Computed values

compound  symmetry  system  theory  remark  result  expt.
ScAlN2  Pna21  -1.5% biaxial strain in the (100) plane  DFT (PBEsol)  doubtful  lattice constant c 4.717 Å  -
HfSiC₂  P3m1  -  DFT (PBE)  doubtful  lattice constant c 11.12 Å  -
CsNaH2O2  Pm  -  DFT (PBEsol)  doubtful  lattice constant c 5.999 Å; β of the conventional cell 108.2 °  -
VTaC₂ (vanadium tantalum carbide)  I4₁/amd  -2% uniaxial strain parallel to [100]  DFT (PBEsol)  -  lattice constant c 8.610 Å; density 10.79 g/cm³; mean distance to the nearest neighbour 2.111 Å; shortest distance from Ta to its first shell of neighbours 2.115 Å; longest distance from Ta to its first shell of neighbours 2.192 Å; mean transverse strain 0.304 %  -
In₂AlN₃ (indium aluminum nitride)  P3m1  under biaxial strain of -2% in the (101̄0) plane  DFT (PBEsol)  -  lattice constant c 16.26 Å; density 6.133 g/cm³; mean distance to the nearest neighbour 2.010 Å; shortest distance from N to its first shell of neighbours 1.859 Å; longest distance from N to its first shell of neighbours 2.169 Å; strain normal to the (10-10) plane 1.823 %  -
ScInO₃ (scandium indium oxide)  P6₃/mmc  under biaxial strain of +3% in the (101̄0) plane  DFT (PBEsol)  -  lattice constant c 12.91 Å; density 5.242 g/cm³; mean distance to the nearest neighbour 2.092 Å; shortest distance from In to its first shell of neighbours 2.199 Å; longest distance from In to its first shell of neighbours 2.280 Å; strain normal to the (10-10) plane -2.925 %  -
Ba₂IrO₄ (barium iridium oxide)  I4/mmm  +3% uniaxial strain parallel to [100]  DFT (LDA)  -  lattice constant c 13.01 Å; density 8.566 g/cm³; mean distance to the nearest neighbour 2.163 Å; shortest distance from Ir to its first shell of neighbours 1.946 Å; longest distance from Ir to its first shell of neighbours 2.032 Å; mean transverse strain -0.876 %  unstrained Ba2IrO4 (K2NiF4-type layered perovskite, tetragonal, I4/mmm): a = 4.03, c = 13.333 Å
Cu₄InGa₃O₈ (copper indium gallium oxide)  P3̄m1  under biaxial strain of -1% in the (101̄0) plane  DFT (PBEsol)  -  lattice constant c 22.78 Å; density 6.382 g/cm³; mean distance to the nearest neighbour 1.876 Å; shortest distance from O to its first shell of neighbours 1.820 Å; longest distance from O to its first shell of neighbours 2.029 Å; strain normal to the (10-10) plane 0.982 %  -